Calculations on ordered Ta0.5Nb0.5W (P2/m, No. 10) with MACE-MPA-0 (machine-learned potential) yield a volume of 17.0 A^3/atom.

With MACE-MPA-0 (machine-learned potential), we obtain for YTi2Pb2Sb (P4mm) (at 2 GPa) a volume of 25.6 A^3/atom.

With HSE06@PBE, we obtain for a 2D slab of BiInSb4Se6Te3 (remark: doubtful) an electron affinity of 4.55 eV.

With PET-OMat-S+D3(BJ) (machine-learned potential), we obtain for GaIn3S2Se2 (P3m1, No. 156) an E_f of -0.55 eV atom⁻¹.

With GGA-PBE, we obtain for CdSiP2 (P-4m2) (at 2 GPa) a volume of 21.2 A^3/atom.

Calculations on a 2D slab of Al4SSe2Te (uniaxial strain of +1% in the sheet plane, transverse to the shortest primitive vector) with GGA-PBEsol (remark: without LO-TO splitting) yield an ω_max(Γ) of 454 cm⁻¹.

Calculations on Be5CdO6 (Cm, No. 8) (lattice parameters set to Be5ZnO6 values) with HSEsol yield a calculated minimum direct band gap of 5.277 eV.

Calculations on hexagonal close-packed Ta with AM05 yield an electronic density of states near the Fermi level (within about 0.2 eV) of 1.218 states/eV per atom.

With GGA-PBEsol, we obtain for AsK3 (Fm-3m, No. 225) (+2% biaxial strain parallel to (110)) an E_strain of 2.577 meV/atom and a mean in-plane stress (negative in compression) of 0.627 GPa.

Calculations on SrCeO3 (P3m1) with PBEsol+U yield an elastic stiffness c13 of 71.79 GPa, an elastic stiffness c33 of 125.9 GPa, an elastic stiffness c44 of 56.75 GPa, a Poisson's ratio (Hill) of 0.352, a v_L (polycrystal) of 5.161 km/s and a speed of sound (shear waves, polycrystal) of 2.468 km/s.

With GGA-PBEsol, we obtain for brannerite-type MnV2O6 (C2/m) (-3% biaxial strain in the (010) plane) a volume of 10.4 A^3/atom. Measurements on unstrained MnV2O6 (C2/m) find a volume of 11.39 Å³/atom (diffraction).

Calculations on As2Ga3P (P3m1, No. 156) (lattice parameters set to In3PAs2 values) with HSE06 hybrid DFT yield a calculated electronic band gap of 0.00 eV.

Calculations on LaMg2NbO6 (C2/m, No. 12) with GGA-PBE yield a ⟨d_NN⟩ (Mg site, 5-fold coordination) of 2.047 Å.

With PET-OMat-S (machine-learned potential), we obtain for Ge2IrPt (Pmn2_1, No. 31) (+1.6% biaxial strain in (001), no Poisson relaxation) an E_strain of 9.898 meV/atom and a mean in-plane stress (negative in compression) of 5.791 GPa.

With DFT-LDA, we obtain for Co2Pd (P-3m1, No. 164) (+1.5% biaxial strain parallel to (0001)) a lattice constant a of 2.602 Å, a lattice parameter c of 6.081 Å, a D_calc of 10.44 g/cm^3, a mean nearest-neighbor separation of 2.443 Å, a d_min(Pd–first shell) of 2.602 Å and a distance from Pd to its farthest first-shell neighbor of 2.605 Å.

Calculations on CoFePdRu (Pmmm, No. 47) (lattice parameters set to FeCoPdNi values) with GGA-PBE yield a net magnetization of 0.93 Bohr magnetons per atom.